Simulation summary

Formula	Symmetry	System	Method	Volume per atom [Å^3/atom]	measured
IrCu5	#166	pressurized to 1.5 GPa	MACE-MPA-0 (machine-learned potential)	13	-
rutile-type ZrO2	#136	(001)-plane biaxial strain: -2.25%	PBE	13	unstrained ZrO2 (P21/c): volume 11.72 Å³/atom (diffraction)
Tl2SnCl6	#225	-	PBE	30	volume 27.53 Å³/atom (diffraction)
Cd3F2Br4	I4/mmm	+1.6% biaxial strain in the (001) plane	SevenNet-0 (machine-learned potential)	32	-
ordered Mg0.75Zn0.25S0.5Se0.5	#139	-	PBE	19	-
orthorhombic WP	-	(001)-plane biaxial strain: +2.25%	PET-OMAD-S (machine-learned potential)	15	unstrained WP (Pnma): volume 14.39 Å³/atom (diffraction)
rock-salt SnTe	-	-	PBE	33	volume 31.45 Å³/atom (diffraction)
LuScAuGa	F-43m	-	PBE	21	-
Sc2InGaO6	R3	-	PBEsol	11	-
HgGeO3	#155	pressurized to 12 GPa	LDA	11	-
ordered Sc0.25In0.25Ga0.5N	#160	-	MACE-MPA-0 (machine-learned potential)	11	-
IrNi3Si8	P4/mmm	-	LDA	13	-
CsO3Cl	#11	-	PBEsol+D3	20	CsO3Cl (R3m): volume 19.67 Å³/atom (298 K, diffraction)
TiO2	#194	-	PBEsol	24	TiO2 (P42/mnm): volume 10.41 Å³/atom (diffraction)
In2AsSb	P-4m2	-	revTPSS	32	-
alpha-WB	I41/amd	-3% uniaxial strain along [110]	PBEsol	10	unstrained WB (I41/amd): volume 10.27 Å³/atom (diffraction)
α-Si3N4	P31c	+1.6% biaxial strain in the (0001) plane	GFN1-xTB (tight binding)	12	unstrained Si3N4 (P31c): volume 10.49 Å³/atom (diffraction)
Fe2Co2PtNi7	Pmm2	+1.5% biaxial strain in the (001) plane	EAM (force field)	11	-
LaYTa2O8	P2	-	PET-OMAD-S (machine-learned potential)	13	-
TiTa3Co8	#156	+1.5% uniaxial deformation along [0001]	EAM (force field)	13	-
ordered Sn0.5Si0.5O2	#88	-	PBEsol	10	-
Ti12Cd2TlSn	#187	-	r2SCAN	18	-
Cu3In	#164	pressurized to 2 GPa	WC	14	-
GaB4N5	#160	-	PBEsol	7	-